Simulation summary

Ge2 Ir1 Ni3 Si2 [Pm] was studied in PBE, where its calculated E_g equals 0.00 eV. LuMo2FeO8 [P1] was studied in r2SCAN, where its maximum spin magnetic moment on a single atom equals 3.660 μ_B. Within PET-OMAD-S (machine-learned potential), Ba2 Cl3 Hf2 P3 [P-6m2] (remark: without LO-TO splitting) is found to have a highest optical phonon frequency at Γ of 315 1/cm. Ga1 In2 N3 [I4/mmm] was studied in PET-OMat-S (machine-learned potential), where its V/N equals 12.1 Å3/atom. Within PET-OMat-S (machine-learned potential), CaRuO2Se [P4/mmm] (at 15 GPa) is found to have a V/N of 14.6 Å3/atom. Within PBE, Ag1 Ge1 Li1 O3 [Pmm2] is found to have a conduction-band effective mass of 0.41 m_e. Within PBE+U, InNiZrF7 [Cmcm] is found to have a maximum spin magnetic moment on a single atom of 1.860 μ_B. RbLiFBr [R3m] was studied in SevenNet-l3i5+D3(BJ) (machine-learned potential), where its ΔH_f equals -2.20 eV per atom. Li8IrO6 [P63cm] was studied in MACE-MPA-0 (machine-learned potential), where its K_0 equals 65 GPa. cubic SrVO3 [Pm-3m] (-2.4% isotropic strain within the (110) plane) was studied in PBEsol, where its magnetic moment per atom equals 0.00 μB per atom. BiTaC2 [P3m1] was studied in LDA, where its DOS near E_F (about ±0.4 eV) equals 0.344 states/eV per atom. Within r2SCAN, a freestanding sheet of Bi1 S6 Sb2 Sc1 is found to have a conduction-band effective mass of 0.29 m_e. Ta2 Ti1 [P-3m1] was studied in PBEsol, where its DOS near E_F (about ±0.2 eV) equals 1.591 states/eV per atom. Co1 Ga3 [P4_2/mnm] (-1.5% strain applied along the [001] axis) was studied in PET-OMat-S (machine-learned potential), where its V/N equals 15.9 Å3/atom. In experiments on unstrained Co1 Ga3 (P42/mnm), the volume is 15.33 Å³/atom (diffraction). Within PBE, ω-Ta is found to have an average Fermi velocity of 4.468 10⁵ m/s. ordered Sn0.125Ge0.75Si0.125 [Cm] (+1.5% isotropic strain within the (001) plane) was studied in PET-OMAD-S (machine-learned potential), where its V/N equals 24.2 Å3/atom. GeSi7 [P-43m] (-1.2% biaxial strain in the (001) plane) was studied in PET-MAD-S 1.6 (machine-learned potential) (remark: without LO-TO splitting), where its highest optical phonon frequency at Γ equals 508 1/cm. Within r2SCAN, C1 Ge7 [P3m1] (+0.8% isotropic strain within the (0001) plane) is found to have a strain energy of 1.438 meV atom⁻¹ and an average in-plane stress (tensile positive) of 1.544 GPa. Within PBE, Au1 Na2 [I4/mcm] (remark: doubtful: it includes the strain energy of another functional's geometry) is found to have a ΔH_f of -0.26 eV per atom. Within PBE, rock-salt TiC [Fm-3m] is found to have a DOS near E_F (about ±0.2 eV) of 0.151 states/eV per atom, an average Fermi velocity of 5.674 10⁵ m/s, a polycrystalline shear modulus in the Voigt-Reuss-Hill approximation of 180.2 GPa, an isotropic Young's modulus in the Voigt–Reuss–Hill (VRH) scheme of 436.0 GPa, an elastic constant C11 of 512.6 GPa and an elastic constant C12 of 119.1 GPa. In experiments on it, the shear modulus is 186 GPa (single crystal, 298 K), the Young's modulus is 430 GPa (298 K), the C11 is 500 GPa (cubic, single crystal, 298 K) and the C12 is 113 GPa (NaCl structure). Within PET-MAD-S 1.6 (machine-learned potential), Br1 Cu3 I2 [Cc] is found to have a ΔH_f of -0.34 eV per atom. ZrNiGe2Si2 [F222] was studied in LDA (remark: doubtful: it includes the strain energy of another functional's geometry), where its ΔH_f equals -0.16 eV per atom. alpha-cristobalite-like CO2 was studied in PBEsol, where its calculated minimum direct band gap equals 6.708 eV. Ti2MoIrSi4 [Pm] (-4.5% biaxial strain in the (001) plane) was studied in PBE, where its unit cell dimension a equals 4.623 Å, its lattice parameter b equals 3.681 Å, its cell length c equals 6.628 Å, its crystallographic density D_x equals 7.307 g cm⁻³, its average distance from each atom to its closest neighbor equals 2.409 Å and its minimum first-shell coordination distance d_min of Mo equals 2.407 Å.